Calculations on Cd2O(OH)F (C2/m, #12) with r²SCAN+rVV10 yield a D_calc of 6.02 g/cm^3, an energy relative to the most stable decomposition products of 86 meV atom⁻¹ and a cohesive energy per atom of 3.43 eV per atom.

Calculations on Ti6Mn23 (Fm-3m, #225) with r²SCAN, by a search for non-collinear orders yield a total magnetization from a noncollinear calculation of 26.79 μB per formula unit.

With r²SCAN, we obtain for La2Mg3N4 (P3m1, #156) a total magnetic moment per atom of 0.00 Bohr magnetons per atom.

With r²SCAN, we obtain for a (10-1)-oriented surface of Nd2CuAlO6 (P21/c, #14) a γ_surf of 1.55 J m-2.

With r²SCAN+U, we obtain for copper(I) fluoride (Pnma, #62) a total magnetic moment per atom of 0.00 Bohr magnetons per atom.

Calculations on LaAsTe (Pnma) (start: HSE06) with G₀W₀@HSE06 with spin-orbit coupling yield a G0W0 class margin of 0.52 eV, an E_inv (G0W0, negative for inverted bands) of 0.52 eV and a lasting inversion energy E_inv at the G_0W_0 level of 0.52 eV.

With r²SCAN+U, we obtain for ScTi3O6 (Cmmm, #65) a total magnetic moment per atom of 0.00 Bohr magnetons per atom.

Experiment gives Sr2MnO4 (I4/mmm) a volume of 12.80 Å³/atom (diffraction). With r²SCAN+U, we obtain for K2NiF4-type Sr2MnO4 a volume of 12.8 Å³ per atom.

As measured, ZnTe (ZnS type, F-43m) has a cohesive energy of 109 kcal/mol (atomization enthalpy at 298 K, thermochemical cycle). As measured, ZnTe (sphalerite type, F-43m) has a density of 5.641 g/cm³ (298 K, X-ray diffraction). Calculations on zinc telluride (Pnnm, #58) with r²SCAN+rVV10 yield a D_calc of 5.65 g/cm^3 and a cohesive energy per atom of 2.57 eV per atom.

With r²SCAN, we obtain for Mn2ZnC (P4/nmm, #129) an E_form of -0.02 eV per atom.

With r²SCAN, we obtain for Sr3TaO5 (P4/mbm, #127) (remark: the magnetic order is undecided) a total magnetic moment per atom of 0.00 Bohr magnetons per atom.

Calculations on LaMo3N5 (P1, #1) with r²SCAN yield an E_form of -0.88 eV per atom.

With r²SCAN, we obtain for Mn3Rh4Ge (R-3m, #166) a maximum local magnetic moment of 3.80 μB, a magnetic polarization J of 0.00 T, an unsigned degree of spin polarisation at E_F of 0.00 % and an energy change from FM to the most stable non-FM ordering of -143 meV per magnetic atom.

Calculations on SrBiNbO5 (Cm, #8) with r²SCAN yield a total magnetic moment per atom of 0.00 Bohr magnetons per atom.

Calculations on the (10-1) surface of Fe7Co3Al10 (P2/m) with PBEsol yield a γ_surf of 2.45 J m-2.

Calculations on CrMoO3 (R-3, #148) (transition: Néel) with HSE06 fit to orders yield a mean-field Néel temperature T_N from HSE06 energy mapping of 2266 K, a θ_CW (HSE06, fit to magnetic configurations) of -1426 K, a magnon bandwidth W from a fit to HSE06 energies of magnetic configurations of 419 meV and a spin-wave velocity v_sw from exchange constants fitted to magnetic orders in HSE06 of 35.5 km s⁻¹.

With r²SCAN, we obtain for a (010)-oriented surface of Fe3NbO6 (Cc, #9) a γ_surf of 1.27 J m-2.

Calculations on Zr5B3 (P-6m2) with r²SCAN yield an E_form of -0.59 eV per atom.

With r²SCAN, we obtain for Sn2Ge (Cmcm, #63) a D_calc of 5.56 g/cm^3, an energy relative to the most stable decomposition products of 30 meV atom⁻¹, a cohesive energy per atom of 3.44 eV per atom and an electronic DOS g(E_F) of 0.01 per eV per atom.

When HgTe (F-43m) is measured, the volume is 34.01 Å³/atom (diffraction). Calculations on mercury telluride (P42/mnm, #136) with r²SCAN+rVV10 yield a volume of 36.7 Å³ per atom.

Calculations on Mn4Co4Ni (P-3m1, #164) with r²SCAN yield an E_form of 0.02 eV per atom.

Calculations on TiGeF6 (R-3, #148) with HSE06 yield a computed direct gap E_g^dir of 5.16 eV.

Calculations on LiFeAlH6 (P312) with r²SCAN yield a D_calc of 1.84 g/cm^3, an energy relative to the most stable decomposition products of 49 meV atom⁻¹ and a cohesive energy per atom of 2.84 eV per atom.

With the learned potential PET-MAD, at its own relaxed structure and not DFT's, we obtain for Ru2OI5 (Cm, #8) a mean atomic volume of the MLFF-optimized structure of 32.33 Å³ per atom, a MLIP formation energy (MLIP-relaxed structures) of -0.222 eV per atom and a ML-potential decomposition energy (negative if stable, all structures relaxed with the same potential) of 106 meV atom⁻¹.